Calculated properties

We ran DFT (PBEsol) on Fe2CoPd2Ni [Amm2] (-1.5% uniaxial strain along [010]) and found that its density of states within about 0.2 eV of the Fermi energy is 0.793 states/eV per atom, its degree of spin polarisation around E$_F$ is -63.09 % and its largest single-site spin moment (m$_{max}$) is 2.981 μB. When Zn$_3$GeO$_4$ [R3m, No. 160] is calculated with mBJ, the calculated VBM–CBM gap is 1.7 eV. We ran DFT (PBE) on intermetallic CoNiCu [P3m1, No. 156] and found that its density of states within about 0.2 eV of the Fermi energy is 1.037 states/eV per atom, its average v$_F$ is 3.092 10⁵ m/s, its degree of spin polarisation around E$_F$ is -66.71 % and its largest single-site spin moment (m$_{max}$) is 1.617 μB. When SrPbHfTiO$_6$ [Pmmm, No. 47] (in the unit cell of BaSrHfTiO$_6$) is calculated with mBJ, the calculated direct band gap is 3.106 eV. As measured, SiO2 (amorphous) has an electron mass of 0.5 m_e (film, tunnelling effective mass, thermally grown thin oxide, Fowler-Nordheim tunnelling). We ran BLYP+D3 on rutile-type silicon(IV) oxide (pressure: 8 GPa) and found that its m$_e$* is 0.50 m_0. When calcite-type AlBO3 [R-3c] (+1.5% biaxial strain in the (0001) plane) is calculated with DFT (PBEsol), the total (electronic + ionic) dielectric constant is 9. We ran rigid-ion Morse (force field) on tetragonal barium titanium oxide (ε$_{biax}$ = -0.75% in the (100) plane) (remark: doubtful) and found that its strain-induced change in total energy is 0.963 meV/atom and its mean biaxial stress (tension positive) is -1.623 GPa. We ran PET-MAD-S 1.6 (machine-learned potential) on intermetallic PtAu [R$\bar{3}$m, No. 166] and found that its cell volume per atom is 16 Å^3/atom. When BaSrZr$_2$O$_6$ (barium strontium zirconium oxide) [P4/mmm, No. 123] is calculated with DFT (PBE) (remark: doubtful), the hole conductivity effective mass (directional harmonic mean) is 1.235 m_0. When GeSi$_5$ [I$\bar{4}$m2, No. 119] (ε$_{biax}$ = -2.25% in the (001) plane) is calculated with DFT (PBE), the cell parameter a is 3.817 angstrom, the c-axis lattice parameter is 16.82 angstrom, the volumetric mass density is 2.888 g/cc, the avg. NN distance r$_{NN}$ is 2.360 angstrom, the shortest bond length from Si to its first coordination sphere is 2.353 angstrom and the first-shell Si bond distance (max.) is 2.394 angstrom. In experiments on GaP (P63mc), the band gap is 2.19 eV (nanostructure, film, 10 K, photoluminescence excitation). When 2H-gallium monophosphide is calculated with WC, the calculated VBM–CBM gap is 1.3 eV. When Ga$_3$AlB$_2$N$_6$ [P3m1, No. 156] is calculated with SCAN (remark: doubtful: it includes the strain energy of another functional's geometry), the formation energy is -0.1 eV per atom.